Calculated properties

## Au2ZnGeS4 [I-42m], at 1.5 GPa
SevenNet-l3i5+D3(BJ) (machine-learned potential) results
volume: 21 Å3/atom

## FePtNi6 [P4/mmm], -4.5% biaxial strain in the (001) plane
r2SCAN results
density of electronic states g(E) within roughly 0.2 eV on either side of the Fermi level: 1.033 states/eV per atom
spin polarization P close to the Fermi level: -69.30 %
maximum local spin moment: 3.057 μB

## Hg2SeTe [R3m], at 6 GPa
Stillinger-Weber (force field) results
volume: 28 Å3/atom

## GeSi3C3Sn [Pmm2]
PBE+D3(BJ) results
density of electronic states g(E) within roughly 0.2 eV on either side of the Fermi level: 0.157 states/eV per atom

## TaNb2N3 (tantalum niobium nitride) [Immm]
PBE results
unit-cell edge length a: 3.112 Å
lattice parameter b: 4.416 Å
c-axis length: 9.430 Å
mass per unit volume: 10.48 g/cc
average nearest-neighbor distance: 2.188 Å

## Ti4CoNi3Si4 (titanium cobalt nickel silicide) [Pm], -2% biaxial strain in the (001) plane
SCAN results
density of electronic states g(E) within roughly 0.4 eV on either side of the Fermi level: 0.546 states/eV per atom

## Ge2SSe3 [C2], +2.4% biaxial strain in the (001) plane
SevenNet-0 (machine-learned potential) results
elastic strain energy: 2.646 meV/atom
⟨σ∥⟩ (tension positive): 0.606 GPa

## InGaAs2 (indium gallium arsenide) [R3m], -1.5% biaxial strain in the (0001) plane
PET-OMAD-S+D3(BJ) (machine-learned potential) results
volume: 24 Å3/atom

## InGa5As6 (indium gallium arsenide) [P31m]
PET-MAD-S 1.6 (machine-learned potential) results
heat of formation: -0.4 eV atom⁻¹

## RbCuO [I4/mmm]
RPBE results
calculated band-gap energy: 1.2 eV

## Ni3O2 (nickel oxide) [R-3m]
PET-OMAD-S (machine-learned potential) results
volume: 11 Å3/atom

## cubic BaCl2 [Fm-3m], +1.5% uniaxial strain along [001], other dimensions held
LDA results
static dielectric constant: 7
lab value: unstrained BaCl2 (Pnma): static permittivity 11.4 (298 K, at 60 MHz)

## L12 LiAl3, +1.5% uniaxial strain along [111]
PBEsol results
volume: 16 Å3/atom

## MgZnSi2N4 [P2_1], +1.6% uniaxial strain along [100]
PBEsol results
remark: doubtful
directional harmonic mean hole mass ⟨1/mh*⟩⁻¹: 1.273 m_0

## 1T-PdTe2, +2% biaxial strain in the (0001) plane, other dimensions held
MACE-MPA-0 (machine-learned potential) results
remark: without LO-TO splitting
highest Γ-point phonon frequency: 149 cm⁻¹

## ScH2Cl [P6/mmm]
PBEsol results
lowest zone-center optical phonon frequency (negative if imaginary): 65.14 cm⁻¹

## CdSiF6 [P4/mmm]
rev-vdW-DF2 results
volume: 17 Å3/atom

## SnSSe [P3m1], on the lattice of ZrSSe
HSE06@PBE results
calculated band-gap energy: 1.3 eV
lab value: SnSSe (alloy, P-3m1): band gap 1.59 eV (nanostructure, diffuse reflectance)

## In2GaAsSb2 [Imm2]
PBEsol results
volume: 30 Å3/atom

## Hg2BeTe3 (mercury beryllium telluride) [Imm2]
PBE results
mass per unit volume: 6.980 g/cc
average nearest-neighbor distance: 2.601 Å
unit-cell edge length a: 4.432 Å
lattice parameter b: 13.31 Å
c-axis length: 6.398 Å
average Be-site bond length (4 nearest neighbors): 2.502 Å

## Ga3AlN4 [P-43m]
LDA results
calculated band-gap energy: 2.5 eV
lab value: Al0.25Ga0.75N (alloy, amorphous): optical gap 4.1 eV (film, from transmission cutoff near 300 nm, UV-visible transmission)

## InGaSe2 [P4/ncc]
rev-vdW-DF2 results
heat of formation: -0.5 eV atom⁻¹

## CaCu5-type LaCo5 [P6/mmm], +1% biaxial strain in the (0001) plane
CHGNet 0.3.0 (machine-learned potential) results
elastic strain energy: 1.349 meV/atom
⟨σ∥⟩ (tension positive): 1.331 GPa

## Pb2SeTe [P4mm], +1% uniaxial strain along [001]
MACE-MPA-0 (machine-learned potential) results
lowest zone-center optical phonon frequency (negative if imaginary): -39.62 cm⁻¹